DFT results

| Crystal | Symmetry | Case | Theory | Remark | Result | observed |
|---|---|---|---|---|---|---|
| Co3Ge2 | P-6m2 | +1.5% uniaxial strain along [0001] | SCAN | - | net moment 0.67 μB per atom | - |
| ordered W0.25Mo0.75O3 | - | atomically thin sheet, -1% biaxial strain in its plane | HSE06@PBE | - | computed band gap 2.96 eV | - |
| Ge2Ga2O5 | P-3m1 | - | hybrid DFT (HSE06) | - | computed band gap 1.38 eV | - |
| TiO2 | P3221 | - | PET-OMat-S (machine-learned potential) | - | volume 20.2 Å³ per atom | TiO2 (P42/mnm): volume 10.39 Å³/atom (300 K, diffraction) |
| ordered ZnS0.5Se0.25Te0.25 | P1 | P1 order with 58% unlike pairs | PET-OMat-S (machine-learned potential) | - | bulk modulus 57 GPa | - |
| Tl3SbS3 | R3m | +2.25% uniaxial strain along [11-20] | DFT (PBEsol) | doubtful | static permittivity 25.0 | - |
| ordered GeS0.5Te0.5 | Pm | +3% shear strain between [001] and [010] | DFT (PBEsol) | without LO-TO splitting | top optical phonon 244 cm⁻¹ | - |
| Ga2AsBi | P-4m2 | - | optB86b-vdW | - | density of states within about 0.2 eV of the Fermi level 0.429 states/eV per atom; mean Fermi velocity 9.748 10⁵ m/s | - |
| ordered Hf0.25Zr0.25Ti0.5N | Cm | -1.5% uniaxial strain along [010] | PET-MAD-S 1.6 (machine-learned potential) | - | volume 10.7 Å³ per atom | - |
| VNbO4 | I-4m2 | +1% biaxial strain in the (100) plane | DFT (PBEsol) | - | lattice constant c 9.731 Å; density 4.761 g/cm³; mean distance to the nearest neighbour 1.967 Å; shortest distance from O to its first shell of neighbours 1.960 Å; longest distance from O to its first shell of neighbours 2.038 Å; strain normal to the (100) plane -0.903 % | - |
| In5ScN6 | P31m | - | DFT (PBEsol) | doubtful | static permittivity 13.3 | - |
| ordered W0.5Mo0.5O3 | P21 | +1% uniaxial strain along [100] | SevenNet-l3i5 (machine-learned potential) | - | volume 14.5 Å³ per atom | - |
| Ti4CN3 | Pmmm | +4.5% biaxial strain in the (001) plane | PW91 | - | density of states within about 0.2 eV of the Fermi level 0.394 states/eV per atom | - |
| InGaNSb | R3m | - | optB88-vdW | without LO-TO splitting | top optical phonon 504 cm⁻¹ | - |
| ordered Hf0.25Zr0.25Ti0.5O2 | Pmm2 | +3% shear strain between [001] and [010] | DFT (PBE) | - | computed smallest direct gap 2.214 eV | - |
| Ni6In2BiSb | Pmm2 | - | DFT (r2SCAN) | - | volume 15.8 Å³ per atom | - |
| arsenopyrite-type RuSbS | - | +0.75% uniaxial strain along [010] | HSE06@PBE | - | computed smallest direct gap 1.796 eV | - |
| AlN | Fm-3m | - | GW (G₀W₀@PBE) | - | computed smallest direct gap 7.176 eV | AlN (F-43m): smallest direct gap 5.93 eV (film, spectroscopic ellipsometry) |
| TiTa2Si6 | C222 | -1% uniaxial strain along [010] | DFT (PBE) | - | longest distance from Si to its first shell of neighbours 2.835 Å; mean transverse strain 0.145 % | - |
| MgSn5O6 | Cm | - | PBE0@PBE | - | computed band gap 1.86 eV | - |
| VNi2Si | Fm-3m | - | DFT (PBEsol) | - | energy of formation -0.41 eV per atom | - |
| WMoS4 | - | sheet, +1.5% biaxial strain in its plane | DFT (PBE) | - | energy relative to the unstrained cell 6.417 meV/atom; mean in-plane stress, positive in tension 2.402 N/m | - |
| HgZn5Se6 | Pm | +1% biaxial strain in the (001) plane | DFT (PBEsol) | - | hole mass (harmonic mean over directions) 0.169 m_e; energy relative to the unstrained cell 1.534 meV/atom; mean in-plane stress, positive in tension 1.158 GPa | - |
| SiPS3 | Pc | - | rVV10 | - | mean electron mass 0.63 electron masses | - |
| ordered CuZnAs0.25P0.75 | P-43m | +1.5% biaxial strain in the (001) plane | DFT (PBE) | - | density of states within about 0.4 eV of the Fermi level 0.096 states/eV per atom; mean in-plane stress, positive in tension 1.158 GPa | - |
| Pt4Ge3Si3 | Pm | +6.75% shear strain between [100] and [001] | DFT (PBEsol) | - | mean distance to the nearest neighbour 2.426 Å; shortest distance from Ge to its first shell of neighbours 2.397 Å; longest distance from Ge to its first shell of neighbours 2.847 Å | - |
| Nb2CN | Imma | - | PET-OMat-S (machine-learned potential) | - | energy of formation -0.76 eV per atom | - |
| antiferrodistortive EuTiO3 | - | +2.4% biaxial strain in the (001) plane, other dimensions held | DFT-LDA | - | net moment 1.36 μB per atom | unstrained EuTiO3 (I4/mcm): saturation moment per atom 1.386 μB (powder, in a saturating field, 1.3 K, saturation magnetisation above 1.4 T) |
| Pb2Cd3S4Se | Imm2 | - | DFT (PBEsol) | - | hole mass (harmonic mean over directions) 0.862 m_e | - |
| K2S | Fm-3m | - | r²SCAN+D3(BJ) | - | volume 33.0 Å³ per atom | volume 33.65 Å³/atom (diffraction) |
| LiCuH2 | R-3m | started as R-3m | MACE-MPA-0 (machine-learned potential) | - | volume 9.4 Å³ per atom | - |
| ZrTi3Si3Ge | Pm | -0.75% biaxial strain in the (010) plane | DFT (PBEsol) | - | volume 15.4 Å³ per atom | - |